{"formula": "Fe₁₁O₁₇", "sg": "C2/c, no. 15", "xc": "r²SCAN+U", "calculated band gap [eV]": 0.41}
{"formula": "BaSr3In2O6Cl2", "sg": "P-421m", "xc": "r²SCAN+rVV10", "net magnetic moment [μB per atom]": 0.00}
{"formula": "Al₂Be₁₁Pd₁₃", "sg": "Cmmm, no. 65", "xc": "r²SCAN", "density [g/cm³]": 8.43, "energy above competing phases [meV/atom]": 23, "cohesive energy [eV/atom]": 4.54, "states at Fermi level [per eV per atom]": 0.38}
{"formula": "D0c AlPt₃", "experiment": "AlPt3 (phase not stated): density 17.453 g/cm³ (X-ray)", "xc": "r²SCAN", "density [g/cm³]": 17.23, "energy above competing phases [meV/atom]": -32, "cohesive energy [eV/atom]": 5.89, "states at Fermi level [per eV per atom]": 0.48}
{"formula": "CoGe", "sg": "Pnma", "case": "(011) surface", "xc": "r²SCAN", "adsorption energy of whole H2 in r2SCAN [eV]": -0.42}
{"formula": "Hf5As4", "sg": "I4/m", "case": "(120) surface", "xc": "r²SCAN", "work function [eV]": 3.87}
{"formula": "Ni₃GeTe₂", "sg": "P6₃/mmc, no. 194", "xc": "r²SCAN+rVV10", "net magnetic moment [μB per atom]": 0.00}
{"formula": "Ga₁₃Cs₃As₁₀", "sg": "R3̄, no. 148", "xc": "r²SCAN", "volume [Å³ per atom]": 24.6}
{"formula": "Au₃Ac₃Sb₄", "sg": "I4̄3d, no. 220", "xc": "r²SCAN", "formation energy [eV per atom]": -1.07}
{"formula": "InBiBa₂S₅", "sg": "Pnma, no. 62", "xc": "the study of doping limits (r²SCAN+rVV10, against HSE06's band edges)", "p-type doping limit above the valence-band top [eV]": 0.34, "n-type doping limit below the conduction-band bottom [eV]": 0.91, "higher doping limit [eV]": 0.91}
{"formula": "Zr₃GeC₂", "sg": "P6₃/mmc, no. 194", "xc": "r²SCAN", "bulk modulus [GPa]": 172}
{"formula": "Li4MgSb2", "sg": "R-3m", "xc": "HSE06", "volume [Å³ per atom]": 19.9}
{"formula": "W₁₂PtMg₁₁O₄₈", "sg": "P2, no. 3", "xc": "r²SCANh", "formation energy [eV per atom]": -2.53}
{"formula": "TiPt2Zn", "sg": "I4/mmm", "case": "(111) surface", "xc": "r²SCAN", "surface energy [J/m²]": 2.09}
{"formula": "K₄OS", "sg": "Pnna, no. 52", "xc": "HSE06", "volume [Å³ per atom]": 29.8}
{"formula": "ZrAsP", "sg": "Pmma", "xc": "r²SCAN", "bulk modulus [GPa]": 122}
{"formula": "Pd₅Fe₄Lu₆", "sg": "Cmmm, no. 65", "xc": "r²SCAN", "volume [Å³ per atom]": 18.7}
{"formula": "Fe₃WB₄", "sg": "Pm, no. 6", "case": "Cu as a dilute alloying solute", "xc": "r²SCAN", "heat of solution of Cu [eV]": 0.90, "heat of solution of Cu at saturation [eV]": 0.90, "change of volume by one atom of Cu [Å³]": 0.8, "excess of the heat at saturation over that from the element [eV]": 0.00}
{"formula": "Al₆TaTi", "sg": "P4/mmm, no. 123", "xc": "r²SCAN", "volume [Å³ per atom]": 15.7}
{"formula": "SnZnLa₆N₂ (100)", "sg": "Fm3̄m, no. 225", "xc": "the study of adsorption in HSE06+D4 (starting from r²SCAN's structures)", "adsorption energy of H by HSE06+D4 [eV]": -1.12, "adsorption energy of N by HSE06+D4 [eV]": -2.62, "adsorption energy of H less that of N by HSE06+D4 [eV]": 1.50}
{"formula": "In₂BaO₄", "sg": "Fd3̄m, no. 227", "experiment": "In2BaO4 (monoclinic, P21/c): band gap 2.8 eV (powder, diffuse reflectance)", "xc": "HSE06", "calculated band gap [eV]": 3.10}
{"formula": "BeHgTe₂", "sg": "I4̄2d, no. 122", "case": "As_{Te} center", "xc": "the study of a defect (r²SCAN+rVV10, against HSE06's band edges)", "defect's formation energy in mid-gap, under the growth that favours it [eV]": 0.08}
{"formula": "AlB2-type YB2", "sg": "P6/mmm", "case": "(10-11) surface", "xc": "r²SCAN", "remark": "on (10−11), C next to Y, H to B and Y", "barrier to splitting adsorbed CH4 in r2SCAN [eV]": 0.62, "barrier to splitting gaseous CH4 in r2SCAN [eV]": 0.46, "energy of CH4's fragments side by side in r2SCAN [eV]": -0.62, "transition-state energy for splitting CH4 in r2SCAN [eV]": 0.46}
{"formula": "IrNiTbAs₂", "sg": "P4/nmm, no. 129", "xc": "r²SCAN", "formation energy [eV per atom]": -0.85}